Simulation summary

Crystal; Symmetry; System; Theory; Calculated energy gap [eV]; experiment
AgLaNb2O7; I-4m2; at 2.5 GPa; PBE; 1.06; -
InN5Sc2Y2; R3m; [0001] axis strained uniaxially by -2.25%; PBE; 0.58; -
B-Nb2O5; C2/c; -; HSE06@PBE; 4.55; Nb2O5 (U3O8 type): band gap 3.3 eV
HfO5W; Pmc2_1; at the lattice parameters of TiWO5; PBEsol; 0.91; -
AlGa2Sb3; I-4m2; +0.75% shear deformation between [110] and [001]; HSE06@PBE; 0.70; -
ordered Sn0.75Si0.25C; P-43m; (001) biaxial strain, ε = -0.75%; PBEsol; 1.58; -
O5Ta2; Pmm2; [010] axis strained uniaxially by -0.8%; PBEsol; 1.88; unstrained O5Ta2 (phase not stated): band gap 4.1 eV (approximate value)
tetragonal O3SrTi; I4/mcm; -; PBE; 1.92; band gap 3.26 eV (perovskite, single crystal, 3 K, optical absorption)
Co4GeSi3; R3; -1.2% biaxial strain in the (10-10) plane; PBE; 0.00; -
ordered Cd0.5Hg0.5Se0.25S0.25Te0.5; Pmm2; (010) biaxial strain, ε = -2.25%; PBE+D4; 0.00; -
rhombohedral Ba2BiO6Ta; -; (0001) biaxial strain, ε = -1%; LDA; 2.47; Ba2BiO6Ta (R-3): band gap 3.2 eV (film, 40 nm, optical absorption)
HfPdSe2Te2; Pm; -; PBE+D3(BJ); 0.00; -
BrCa2ClH2; P4mm; (001) biaxial strain, ε = -1%; GW (G0W0@PBE); 6.25; -
ordered Hf1.5Ti0.5NbN3; C2/m; [001] axis strained uniaxially by +1.5%; r²SCAN; 0.00; -
pyrite-type RuS2; -; (001) biaxial strain, ε = +0.75%; HSE06@PBE; 1.69; unstrained RuS2 (Pa-3): band gap 1.4 eV
Tl2Y2S3O; Pm; +2% biaxial strain in the (001) plane, other dimensions held; HSE06@PBE; 2.01; -
IrNi3Ru4; Fmm2; (010) biaxial strain, ε = -3%; PBEsol; 0.00; -
ordered In0.8Al0.2Sb; Imm2; pressure: 1 GPa; PBE; 0.17; -
NbFeCoSi; F-43m; -3% uniaxial strain along [110]; PBEsol; 0.00; -
LuO4Ta; I-4m2; -; WC; 2.54; -
SeTeW; P3m1; (0001) biaxial strain, ε = -3.6%; HSE06@PBE; 0.72; -
F4K2OTe; Cmcm; -; LDA; 4.74; -
ordered Ge0.5Sn0.5O; P2_1/m; at the lattice parameters of CdSnO2; HSE06@PBE; 1.47; -
ordered Cd0.75Zn0.25S0.5Se0.5; Pm; [010] axis strained uniaxially by -0.75%; HSE06@PBE; 1.42; -
Hf2O6Ti; Immm; at the lattice parameters of Hf2ZrO6; PBE; 1.57; -
SSe5Sn3; P3m1; -; rev-vdW-DF2; 0.42; SSe5Sn3 (alloy, P-3m1): optical gap 1.41 eV (300 K, piezoreflectance)
InSbSeTe2; -; free-standing 2D crystal; LDA; 0.42; -
Ni3Pd; Pmmm; -; PBE; 0.00; -
Al6TaTi; P4/mmm; (001) biaxial strain, ε = -1%; r²SCAN; 0.00; -
InPt3; Pm-3m; at the lattice parameters of Ag3In; PBE; 0.00; unstrained InPt3 (Cu3Au type, Pm-3m): band gap 0 eV (a metal, no gap)
Cs4ClBr3; Cmmm; -; HSE06@PBE; 5.46; -
Co2NbRu; Pmm2; [100] axis strained uniaxially by -0.5%; PBEsol; 0.00; -